compound; symmetry; case; functional; remark; result; experiment
copper germanium sulphide (Cu2GeS3); Imm2; +2.4% uniaxial strain along [001]; LDA; -; "average DOS within approximately ±0.2 eV of the Fermi level 0.081 states/eV per atom; E(ε) − E(0) 1.938 meV/atom; σ_uniaxial (tensile > 0) 1.540 GPa"; -
Ag2 Al1 In1 S2 Se2; C2; -; MACE-MPA-0+D3(BJ) (machine-learned potential); -; E_form -0.57 eV atom⁻¹; -
Cd1 Hg1 S2; C2; -; r2SCAN; -; "unit cell dimension a 20.32 Å; b-axis lattice constant 4.077 Å; unit cell dimension c 7.045 Å; volumetric mass density 6.862 g/cm3; ⟨dNN⟩ 2.441 Å; conventional-cell β 110.2 °"; -
scandium sesquisulfide (Sc2S3); Immm; -; HSE06; -; computed band gap Eg 2.03 eV; Sc2S3 (Fddd): band gap = 2.8 eV
Pt1 S2 Sn1 Te2; P3m1; +2% biaxial strain in the (0001) plane; r2SCAN+D3(BJ); -; strain component in the direction normal to (0001) -4.085 %; -
K1 Rh1 Se2; P-3m1; -; r2SCAN; -; average electron effective mass 0.37 m_0; -
Ag1 Cd1 Cu1 S2 Se2 Sn1; P1; -; r2SCAN; doubtful: the gap is so narrow that the bands may be inverted; harmonic average of the effective mass of holes over crystal directions 0.461 m_0; -
Hg1 Sn2 Te5 Zn2; Imm2; -; PET-OMAD-S (machine-learned potential); without LO-TO splitting; highest phonon wavenumber at q = 0 (without LO–TO splitting) 129 cm⁻¹; -
Li2 O4 Rb2 Sn1; C2/m; -; r2SCAN; -; "wavenumber of the lowest-lying optical phonon at the Brillouin zone centre (negative if imaginary) 63.19 cm⁻¹; average electronic part of the relative permittivity 3.310; n_avg (long-wavelength limit, mean over directions) 1.819"; -
O12 W1 Y6; R-3; +2.4% uniaxial strain along [0001]; r2SCAN; -; wavenumber of the lowest-lying optical phonon at the Brillouin zone centre (negative if imaginary) 113.0 cm⁻¹; -
Al2 Co1 Y1 Zn1; I4mm; -; r2SCAN; -; average DOS within approximately ±0.2 eV of the Fermi level 0.738 states/eV per atom; -
Br1 H4 I1 K6; C2/m; -; HSE06; -; computed band gap Eg 4.63 eV; -
C1 Zn3; R-3m; -; BEEF-vdW; -; "average DOS within approximately ±0.2 eV of the Fermi level 0.300 states/eV per atom; mean Fermi speed 8.248 10⁵ m/s"; -
Ti6SnSb2; P-62m; -; BLYP; doubtful: it includes the strain energy of another functional's geometry; E_form -0.22 eV atom⁻¹; -
Si6 Ta1 V2; C222; on the lattice of TaNb2Si6; r2SCAN; -; ρ(300 K) 59.8 μΩ-cm; -
Pb3WO6; C2/m; -; r2SCAN; -; average electron effective mass 0.63 m_0; -
VPt5; P4/mmm; -; WC; doubtful: it includes the strain energy of another functional's geometry; E_form -0.27 eV atom⁻¹; -
Hg1 Mg1 S2; R-3m; -; PET-OMAD-S+D3(BJ) (machine-learned potential); -; wavenumber of the lowest-lying optical phonon at the Brillouin zone centre (negative if imaginary) 101.4 cm⁻¹; -
Cd2 Hg1 S1 Te2; C2; -; r2SCAN0; -; mean atomic volume 28.1 A^3/atom; -
Hg1 Sc8 Zn1 Zr2; I4/mmm; -2% uniaxial strain along [110]; PET-OMAD-S (machine-learned potential); -; wavenumber of the lowest-lying optical phonon at the Brillouin zone centre (negative if imaginary) 59.73 cm⁻¹; -
Mg1 Pb2 S4 Sn1; P2/m; +2.4% uniaxial strain along [100], other dimensions held; r2SCAN; -; "E(ε) − E(0) 3.837 meV/atom; σ_uniaxial (tensile > 0) 2.159 GPa"; -
Ca1 Cu1; Cmcm; -; LDA; -; "average DOS within approximately ±0.2 eV of the Fermi level 0.520 states/eV per atom; mean Fermi speed 5.668 10⁵ m/s"; -
wurtzite InAs; P63mc; -0.8% uniaxial strain along [0001]; r2SCAN; -; mean atomic volume 28.4 A^3/atom; unstrained InAs (F-43m): volume = 27.79 Å³/atom (diffraction)
Li5 Na1 Po2 Te1; Imm2; -; PBEsol; -; average electron effective mass 0.18 m_0; -